Calculated properties

DFT-PBEsol predicts that D022 titanium trialuminide (I4/mmm, tetragonal) (at 6 gigapascals) has a volumetric strain of -4.761 %.
SCAN gives AsKZn (P-6m2, hexagonal) a conduction-band effective mass of 0.07 m_e.
BLYP predicts that CsCl-type cobalt monoaluminide has an average volume per atom of 11.9 Å³/atom.
DFT (LDA) predicts that Lu2Mg3Sc (P-3m1, trigonal) has an enthalpy of formation of -0.01 eV per atom.
DFT-r2SCAN predicts that hexagonal close-packed lutecium has a resistivity–mean free path product in the basal plane of 15.39 10⁻¹⁶ Ω m² and a c-axis resistivity–mean free path product of 6.018 10⁻¹⁶ Ω m².
GFN1-xTB (tight binding) gives CuAu-ordered AsGa2P (P-4m2, tetragonal) (+2.25% biaxial strain parallel to (001)) an E(ε) − E(0) of 6.404 meV atom⁻¹ and a mean in-plane stress σ_∥ (positive = tensile) of 1.951 GPa.
Measurements on AlHSiSr (P3m1) find an optical gap of 0.63 eV (at an unstated temperature, by optical absorption). optB88-vdW gives AlHSiSr (P3m1, trigonal) a calculated band-gap energy of 0.73 eV.
DFT-PBEsol predicts that CsCl-type MgPd (Pm-3m, cubic) (+2% (001) biaxial strain, out-of-plane dimension fixed) has a density of electronic states g(E) within roughly 0.2 eV on either side of the Fermi level of 0.421 states/eV per atom, an isotropically averaged Drude plasma energy of 7.497 eV, an ω_p (basal plane) of 7.751 eV, an unscreened plasma frequency along c of 6.961 eV, a direction-averaged ρλ of 8.248 10⁻¹⁶ Ω m² and a resistivity–mean free path product in the basal plane of 8.037 10⁻¹⁶ Ω m².
DFT-PBEsol predicts that AsMoSi (P4/nmm, tetragonal) has a density of electronic states g(E) within roughly 0.2 eV on either side of the Fermi level of 0.571 states/eV per atom, a Voigt–Reuss–Hill shear modulus of 90.07 GPa, a modulus of elasticity (Hill average) of 231.2 GPa, an elastic modulus C11 of 250.8 GPa, an elastic modulus C12 of 154.4 GPa and an elastic modulus C13 of 120.7 GPa.
vdW-DF-cx predicts that SnSi3 (P3m1) (-0.8% biaxial strain in the (0001) plane) has an E(ε) − E(0) of 1.690 meV atom⁻¹ and a mean in-plane stress σ_∥ (positive = tensile) of -1.427 GPa.
As measured, CuO2Sc (R-3m) has an optical gap of 3.88 eV (3-layer polytype, powder, UV-vis absorption spectra). DFT (LDA) gives delafossite CuO2Sc (R-3m, rhombohedral) a calculated band-gap energy of 2.17 eV.
DFT-PBEsol predicts that Hf2N2S (P-3m1, trigonal) (at 6 gigapascals) (remark: doubtful) has a lattice thermal conductivity (κ_xx + κ_yy + κ_zz)/3 at 300 K of 17.48 W/(m K), a 300 K lattice thermal conductivity (LTC) transverse to the c axis of 20.14 W/(m K) and an isotopically pure lattice thermal conductivity κ_pure at 300 K, averaged over x, y and z of 17.75 W/(m K).
DFT-PBEsol predicts that cubic antiperovskite INa3O has a B_0 of 32 GPa.
In experiments on TaC (Fm-3m), the volume is 11.04 Å³/atom (diffraction). DFT-PBEsol predicts that rock-salt TaC (Fm-3m) has an average volume per atom of 11.0 Å³/atom.
DFT-PBEsol predicts that NiSc (Pm-3m, cubic) has a B_0 of 119 GPa.
DFT-r2SCAN predicts that D022 tantalum trialuminide has a resistivity–mean free path product in the basal plane of 63.14 10⁻¹⁶ Ω m², a c-axis resistivity–mean free path product of 46.22 10⁻¹⁶ Ω m², a Hill-averaged Poisson ratio of 0.182, a speed of sound (longitudinal, polycrystalline) of 6.538 km s⁻¹, a v_t (polycrystal) of 4.077 km s⁻¹ and a θ_D^el of 534.8 K.